DFT results

Formula; Symmetry; System; lab value; Functional; Mean atomic volume [Å^3/atom]
Cd2Zn3; P-3m1; -; -; r2SCAN+SOC; 19.1
β-CoGa; -; -; volume = 11.92 Å³/atom (diffraction); AM05; 11.6
ordered AgIn0.5Ga0.5SeTe; #5; (001)-plane biaxial strain: +3%; -; DFT-PBEsol; 29.4
monoclinic HfO2; #14; -; volume = 11.53 Å³/atom (diffraction); PET-OMAD-S (machine-learned potential); 11.3
HgZn3Te4; Amm2; -; -; DFT-r2SCAN; 30.2
Sc2InN3; Immm; -; -; DFT-PBEsol; 11.7
ScMo5; #12; at p = 12 GPa; -; WC; 15.2
AgC2N3; #63; -; AgC2N3 (Pnma): volume = 14.53 Å³/atom (diffraction); HSE06+D3; 15.4